Simulation summary

## LiF (Fm-3m)
GLLB-SC results
theoretical direct gap Eg,dir: 15.04 eV
experiment: band gap = 14.4 eV

## NaLi2P (Fm-3m)
HSE06@PBE results
theoretical direct gap Eg,dir: 3.265 eV

## 2H-CSi, at 6 GPa
PBE results
theoretical direct gap Eg,dir: 3.993 eV
experiment: CSi (cubic, F-43m) at ambient pressure: smallest direct gap = 6.0 eV (300 K)

## CuKNa₂O₂ (I4mm, No. 107), at 8 GPa
HSE06 results
theoretical direct gap Eg,dir: 3.902 eV

## wurtzite SZn
LDA results
theoretical direct gap Eg,dir: 2.045 eV
experiment: band gap = 3.91 eV (2H, 2 K, gap at Gamma)

## zinc-blende AsB, at 2.5 GPa
PBE results
theoretical direct gap Eg,dir: 3.297 eV
experiment: AsB (F-43m) at ambient pressure: smallest direct gap = 4.12 eV (298 K, ellipsometry)

## fluorite CdF2 (Fm-3m)
GW (G₀W₀@PBE) results
theoretical direct gap Eg,dir: 6.154 eV
experiment: smallest direct gap = 8.7 eV

## brucite H₂MgO₂, at 3 GPa
GW (G₀W₀@PBE) results
theoretical direct gap Eg,dir: 7.883 eV

## zinc-blende BP (F4̄3m, No. 216), +2.25% shear strain between [110] and [001]
r2SCAN+D4 results
theoretical direct gap Eg,dir: 3.355 eV
experiment: BP (F-43m): smallest direct gap = 4.25 eV (film, photo- and electroreflectance)

## LaRbS₂ (R3̄m, No. 166), on the lattice of KLaS2
HSE06 results
theoretical direct gap Eg,dir: 3.483 eV

## ordered Mg₀.₅Zn₀.₅O (P4̄m2, No. 115), +0.8% biaxial strain in the (100) plane
HSE06@PBE results
theoretical direct gap Eg,dir: 3.669 eV
experiment: Mg0.5Zn0.5O (alloy, P63mc): band gap = 4.5 eV (film)

## HfPtSi (F4̄3m, No. 216)
HSE06@PBE results
theoretical direct gap Eg,dir: 2.727 eV

## Li₃Sb (Fm3̄m, No. 225), +0.8% uniaxial strain along [110]
GW (G₀W₀@PBEsol) results
theoretical direct gap Eg,dir: 3.167 eV
experiment: Li3Sb (Fm-3m): smallest direct gap = 3.1 eV (film, optical)

## CuAu-ordered In₀.₅Ga₀.₅P
rev-vdW-DF2 results
theoretical direct gap Eg,dir: 0.743 eV
experiment: In0.5Ga0.5P (alloy, F-43m): band gap = 1.92 eV (298 K, totally disordered alloy, near 1:1 Ga:In)

## C₂Ca (I4/mmm, No. 139), +1.6% biaxial strain in the (100) plane
HSE06@PBE results
theoretical direct gap Eg,dir: 3.652 eV

## AlIn₂N₃ (P3̄m1, No. 164)
PBEsol results
theoretical direct gap Eg,dir: 1.175 eV